First-principles data

SnCs₂P₂Se₆ (P2₁/c, monoclinic)
functional: MS2
a-axis lattice constant: 10.387 Å
b: 13.258 Å
lattice constant c: 11.091 Å
crystallographic angle β: 94.77 degrees

CeSn3 (Pm-3m)
functional: DFT-PBE
V/N: 26.4 Å³/atom
expt.: volume 26.14 Å³/atom (diffraction)

brucite Mg(OH)2 (P-3m1)
functional: LAK
bulk modulus: 58 GPa
expt.: bulk modulus 39.6 GPa (brucite (CdI2-type, trigonal), 300 K, synchrotron powder X-ray diffraction under pressure)

θ-CuAl2 (I4/mcm)
functional: rev-vdW-DF2
elastic stiffness constant C33: 189 GPa
elastic stiffness constant C44: 23.3 GPa
elastic stiffness constant C66: 46.0 GPa

NbF₅ (niobium(V) fluoride) (C2/m, monoclinic)
functional: r2SCAN+D3
a-axis lattice constant: 9.453 Å
b: 14.275 Å
lattice constant c: 4.935 Å
crystallographic angle β: 98.21 degrees
expt.: a = 9.627, b = 14.456, c = 5.128 Å (293 K, powder XRD, on the paper's own axes)

cubic perovskite CsCaCl3 (Pm-3m)
functional: r2SCANh
V/N: 31.6 Å³/atom

ZnEr₂BaO₅ (Pnma, orthorhombic)
functional: r2SCAN+D3
V/N: 13.3 Å³/atom
expt.: volume 13.72 Å³/atom (diffraction)

NiBa₃Sb₂O₉ (P6₃mc, hexagonal)
functional: RPBE
formation energy per atom: -1.77 eV/atom

ordered Ba₀.₅Sr₀.₅TiO₃ (Fm3̄m, cubic)
functional: optB86b-vdW
V/N: 12.4 Å³/atom

CsCdInTe3 (C2/c)
functional: DFT-PBEsol
formation energy per atom: -0.60 eV/atom

Ba₃NiTa₂O₉ (barium nickel tantalate) (P3̄m1, trigonal)
functional: PBE+D3
remark: of the electrons alone, at long wavelengths
n: 2.32
optical birefringence: 0.00660

hexagonal close-packed zirconium
functional: PBEsol, Reuss's bound at 300 K, on the crystal relaxed again in that
bulk modulus: 97 GPa
expt.: bulk modulus 89.8 GPa (hcp, polycrystal, 298 K)

1T-CrTe2 (P-3m1)
functional: PBE+D3
remark: D3 may have made this false
formation energy per atom: -0.25 eV/atom

CuAl2-type NiZr₂
functional: r2SCANh
a-axis lattice constant: 6.435 Å
lattice constant c: 5.299 Å
expt.: a = 6.483, c = 5.267 Å (CuAl2 (C16) type, 298 K)

szomolnokite (FeSO4·H2O) (C2/c)
functional: RPBE
spin moment of iron: 3.39 Bohr magnetons

Mn5Si3-type Zr₅Si₃ (P6₃/mcm, hexagonal)
functional: vdW-DF3-opt2
longitudinal sound speed: 6.47 km/s
shear-wave speed: 3.79 km/s
θ_D: 468 K
expt.: Debye temperature 434 K (calorimetric, low-temperature specific heat)

ferrosilite (iron(II) metasilicate) (Pbca, orthorhombic)
functional: DFT-r2SCAN
formation energy per atom: -2.31 eV/atom
expt.: formation enthalpy -1194.4 kJ/mol (ferrosilite, 298.15 K)

bixbyite diindium trioxide (Ia3̄, cubic)
functional: DFT (LDA)
high-frequency dielectric constant ε_∞: 4.79
expt.: electronic permittivity 4.08 (single crystal)

α-BeH2 (Ibam)
functional: PBE+D3
bulk modulus: 29 GPa

ReO3-type scandium(III) fluoride
functional: RPBE
formation energy per atom: -3.88 eV/atom
expt.: formation enthalpy -389.4 kcal/mol (298 K)

Cd₄As₂Br₃ (Pa3̄, cubic)
functional: MS2
V/N: 28.4 Å³/atom
expt.: volume 27.95 Å³/atom (150 K, diffraction)

EuWO4 (I41/a)
functional: B3LYP
magnetization M: 1.17 μ_B/atom

B2 RhGa (Pm-3m), on the r2SCAN structure
functional: RPA
formation energy per atom: -0.74 eV/atom
expt.: formation enthalpy -146 kJ/mol (give or take 0.024, by direct synthesis calorimetry)

YCsTe₃O₈ (R3̄, rhombohedral), r2SCAN-optimized structure
functional: QSGW
calculated band gap: 6.39 eV